{"compound": "diindium trioxide", "space_group": "C2/m", "method": "r2SCAN meta-GGA", "cell volume per atom [A^3/atom]": 13.3, "experiment": "In2O3 (R-3c): volume = 12.61 Å³/atom (diffraction)"}
{"compound": "Be1 Cu1 Se1 Te1", "space_group": "Cc", "method": "DFT (PBEsol)", "cell volume per atom [A^3/atom]": 20.6}
{"compound": "Li3 Na1 O4", "space_group": "Cm", "method": "r2SCAN meta-GGA", "cell volume per atom [A^3/atom]": 10.1}
{"compound": "CdSnS2", "space_group": "P63mc", "method": "HSE06 hybrid DFT", "cell volume per atom [A^3/atom]": 26.7}
{"compound": "Co2 Cu5", "space_group": "I4/mmm", "method": "MEAM (force field)", "cell volume per atom [A^3/atom]": 11.6}
{"compound": "Al2 Ge2 O7", "space_group": "C2/c", "method": "DFT (PBEsol)", "cell volume per atom [A^3/atom]": 11.7, "experiment": "volume = 11.39 Å³/atom (diffraction)"}
{"compound": "As1 Au2 Rb1 S4", "space_group": "I222", "method": "r2SCAN meta-GGA", "cell volume per atom [A^3/atom]": 27.6}
{"compound": "Co1 Ir2 Ni1", "space_group": "P4/mmm", "method": "PET-OMat-S (machine-learned potential)", "cell volume per atom [A^3/atom]": 12.7}